{"compound": "Ga₂S₂Se", "space_group": "Cc, No. 9", "system": "under biaxial strain of -3% in the (001) plane, other dimensions fixed", "method": "hybrid DFT (HSE06)", "calculated band gap [eV]": 2.8}
{"compound": "CsSrIrH₆", "space_group": "F-43m, No. 216", "system": "keeping the CsBaIrH₆ lattice", "method": "DFT (PBEsol)", "calculated band gap [eV]": 2.9}
{"compound": "TiNiCoAl", "space_group": "F-43m, No. 216", "method": "DFT (r2SCAN)", "mean distance from the Ni site to its 8 nearest neighbours [Å]": 2.517}
{"compound": "Ba₃As₆N₈O₆", "space_group": "P-3, No. 147", "method": "hybrid DFT (HSE06)", "formation energy [eV/atom]": -0.8}
{"compound": "TiAu4", "space_group": "I4/m", "system": "-0.75% uniaxial strain along [100]", "method": "MACE-MPA-0 (machine-learned potential)", "remark": "without LO-TO splitting", "highest zone-center phonon [cm-1]": 179}
{"compound": "Cd₃HgZn₃S₇", "space_group": "R3m, No. 160", "method": "Stillinger-Weber (force field)", "shear modulus (Hill average) [GPa]": 36.10, "Young's modulus (Hill average) [GPa]": 93.90, "elastic constant C11 [GPa]": 134.5, "elastic constant C12 [GPa]": 52.71, "elastic constant C13 [GPa]": 49.90, "elastic constant C33 [GPa]": 131.9}
{"compound": "CsCdP", "space_group": "P-6m2, No. 187", "method": "DFT (r2SCAN)", "hole mass (harmonic mean over directions) [m_e]": 0.213}
{"compound": "Ag2CdSiTe4", "space_group": "I-42m", "method": "hybrid DFT (HSE06)", "calculated band gap [eV]": 1.1}
{"compound": "TlRbHgTe", "space_group": "F-43m, No. 216", "method": "DFT (PBEsol)", "electron effective mass [m_e]": 0.42}
{"compound": "AgHg2GaSe2S2", "space_group": "Fmm2", "method": "DFT (r2SCAN)", "density [g/cm³]": 6.549, "mean distance to the nearest neighbour [Å]": 2.432, "lattice constant a [Å]": 8.410, "lattice constant b [Å]": 8.453, "lattice constant c [Å]": 11.42, "mean distance from Se to its 4 nearest neighbours [Å]": 2.599}
{"compound": "Ti₂NSb", "space_group": "R3m, No. 160", "method": "DFT (r2SCAN)", "resistivity times mean free path, ρλ (in the basal plane) [10⁻¹⁶ Ω m²]": 11.02, "resistivity times mean free path, ρλ (along c) [10⁻¹⁶ Ω m²]": 15.30}
{"compound": "SiSe2", "space_group": "P41212", "method": "DFT (PBEsol)", "volume [Å³/atom]": 21, "experimental value": "SiSe2 (Ibam): volume = 28.28 Å³/atom (diffraction)"}
{"compound": "CsK₂BiF₆", "space_group": "R3, No. 146", "method": "DFT (PBEsol)", "static dielectric constant": 7}
{"compound": "HfOI₂", "space_group": "Cm, No. 8", "method": "HSE06+D3(BJ)", "highest zone-centre vibration of the computed cell [cm⁻¹]": 492.2}
{"compound": "LiHgI₃", "space_group": "C2/m, No. 12", "method": "DFT-LDA", "remark": "doubtful: it includes the strain energy of another functional's geometry", "formation energy [eV/atom]": -1.0}
{"compound": "RuPdSi₂", "space_group": "P4/mmm, No. 123", "method": "PET-OMAD-S (machine-learned potential)", "remark": "without LO-TO splitting", "highest zone-center phonon [cm-1]": 401}
{"compound": "FeIn3", "space_group": "P42/mnm", "method": "hybrid DFT (HSE06)", "remark": "doubtful: a missing or small moment may come from starting with too little spin, or none", "bulk modulus [GPa]": 88}
{"compound": "Ca2Cu2PAs", "space_group": "P-6m2", "method": "BLYP", "volume [Å³/atom]": 20}
{"compound": "Ag₂CuMg", "space_group": "Pmm2, No. 25", "method": "DFT (PBEsol)", "formation energy [eV/atom]": -0.1}
{"compound": "ZrTa₂GaC₂", "space_group": "P6₃mc, No. 186", "method": "DFT (r2SCAN)", "resistivity at 300 K [μΩ cm]": 34}
{"compound": "Cu₂CdTiS₄", "space_group": "I-42m, No. 121", "system": "uniaxial [100] strain of -1%", "method": "DFT (r2SCAN)", "lowest optical phonon at the zone centre (negative if imaginary) [cm⁻¹]": 61.39}
{"compound": "AlB₂", "space_group": "P6/mmm, No. 191", "system": "uniaxial [11-20] strain of +1.2%", "method": "DFT (PBEsol)", "density of states within about 0.2 eV of the Fermi level [states/eV per atom]": 0.124, "energy relative to the unstrained cell [meV/atom]": 2.107, "uniaxial stress, positive in tension [GPa]": 6.551}
{"compound": "La₂Pd₂Ge", "space_group": "Immm, No. 71", "method": "DFT (PBEsol)", "bulk modulus [GPa]": 94}
{"compound": "Na6OSe2", "space_group": "P-3m1", "method": "PBEsol+D3(BJ)", "remark": "doubtful: it includes the strain energy of another functional's geometry", "formation energy [eV/atom]": -1.1}
{"compound": "InGaSb2", "space_group": "Pmn21", "method": "PET-MAD-S 1.6 (machine-learned potential)", "mean lattice thermal conductivity at 300 K [W/(m K)]": 11.06, "mean lattice thermal conductivity at 300 K with a single isotope of each element [W/(m K)]": 11.15, "experimental value": "Ga0.5In0.5Sb (alloy, F-43m): thermal conductivity = 0.053 W/(cm K) (polycrystal, 300 K)"}
{"compound": "cubic GaAs", "system": "uniaxial [111] strain of +2.4%", "method": "SG4", "volume [Å³/atom]": 23, "experimental value": "unstrained GaAs (F-43m): volume = 22.59 Å³/atom (diffraction)"}
{"compound": "Mg₂PdO₄", "space_group": "Cmmm, No. 65", "method": "r2SCAN+D3(BJ)", "hole mass (harmonic mean over directions) [m_e]": 1.891}
{"compound": "Fe₅SiAs", "space_group": "P4/mmm, No. 123", "system": "(001)-plane biaxial strain: -2%", "method": "DFT (PBEsol)", "strain normal to the (001) plane [%]": 3.958}
{"compound": "GaAl₄N₅", "space_group": "I-4, No. 82", "method": "LMBJ", "electron effective mass [m_e]": 0.32}
{"compound": "BaSrSn2N4", "space_group": "I-4", "system": "+0.5% uniaxial strain along [110]", "method": "hybrid DFT (HSE06)", "calculated band gap [eV]": 2.3}
{"compound": "CsVBr₆", "space_group": "C2/m, No. 12", "system": "keeping the CsVCl₆ lattice", "method": "DFT (PBEsol)", "lowest optical phonon at the zone centre (negative if imaginary) [cm⁻¹]": 20.77}
{"compound": "Cd₃Mn₃Se₄Te₂", "space_group": "P3m1, No. 156", "system": "keeping the Mg₃Mn₃Se₄Te₂ lattice", "method": "hybrid DFT (HSE06)", "magnetic moment [μB/atom]": 1.2}